SrGd2O4 [Fd-3m], neutral O vacancy, 28-atom cell; r²SCAN; theoretical width of the largest electronic gap close to EF 2.408 eV; theoretical gap between the highest occupied and lowest unoccupied levels 0.861 eV
CsSrN9 [C2/c]; HSE06; theoretical width of the largest electronic gap close to EF 5.187 eV; theoretical gap between the highest occupied and lowest unoccupied levels 5.187 eV
Al3Ga3As5Sb [Pm, monoclinic]; HSE06; theoretical width of the largest electronic gap close to EF 1.096 eV; theoretical gap between the highest occupied and lowest unoccupied levels 1.096 eV
Al4Ga3P6As [R3m, rhombohedral], neutral antisite Al on the Ga sublattice (Al(Ga)) (next to 1 As and 3 P), 42-atom cell; optPBE-vdW; theoretical width of the largest electronic gap close to EF 1.270 eV; theoretical gap between the highest occupied and lowest unoccupied levels 1.270 eV
Tl2CaBr4 [P-1, triclinic], neutral H in an interstitial position (H(i)), 35-atom cell; B1WC; theoretical width of the largest electronic gap close to EF 3.437 eV; total magnetization of the cell 1 Bohr magnetons; maximum spin magnetic moment on a single atom 0.088 Bohr magnetons
wolframite-type magnesium molybdate [P2/c, monoclinic], Sc on the Mo site (Sc(Mo)), 1 in 4; HSE06; theoretical width of the largest electronic gap close to EF 2.224 eV; theoretical gap between the highest occupied and lowest unoccupied levels 2.224 eV; total magnetization of the cell 3 Bohr magnetons; maximum spin magnetic moment on a single atom 0.832 Bohr magnetons [measured: MgMoO4 (C2/m): optical gap = 4.97 eV (the energy at which the edge's Urbach tails converge, from 100 to 500 K, by optical absorption, on a single crystal)]
Al2InP3 [P3m1, trigonal]; PBEsol+D3(BJ); theoretical width of the largest electronic gap close to EF 1.160 eV; theoretical gap between the highest occupied and lowest unoccupied levels 1.160 eV
wolframite-type magnesium tungstate, As on the W site (As(W)), 1 in 8; r²SCAN; theoretical width of the largest electronic gap close to EF 3.089 eV; theoretical gap between the highest occupied and lowest unoccupied levels 0.229 eV [measured: undoped MgWO4 (wolframite, monoclinic, P2/c): band gap = 4.06 eV]
InCuRa2O4 [P4/mmm, tetragonal]; HSE06; theoretical width of the largest electronic gap close to EF 2.733 eV; theoretical gap between the highest occupied and lowest unoccupied levels 2.733 eV
keatite (silica); r²SCAN; theoretical width of the largest electronic gap close to EF 6.370 eV; theoretical gap between the highest occupied and lowest unoccupied levels 6.370 eV [measured: SiO2 (phase not stated): band gap = 9.0 eV (300 K)]
Pt2PdSrO6 [Cmmm, orthorhombic], Ni on the Pd site (Ni(Pd)), 1 in 4; HSE06; theoretical width of the largest electronic gap close to EF 1.599 eV; theoretical gap between the highest occupied and lowest unoccupied levels 1.599 eV
Rb2GeAs2 [Ibam, orthorhombic]; TASK; theoretical width of the largest electronic gap close to EF 1.883 eV; theoretical gap between the highest occupied and lowest unoccupied levels 1.883 eV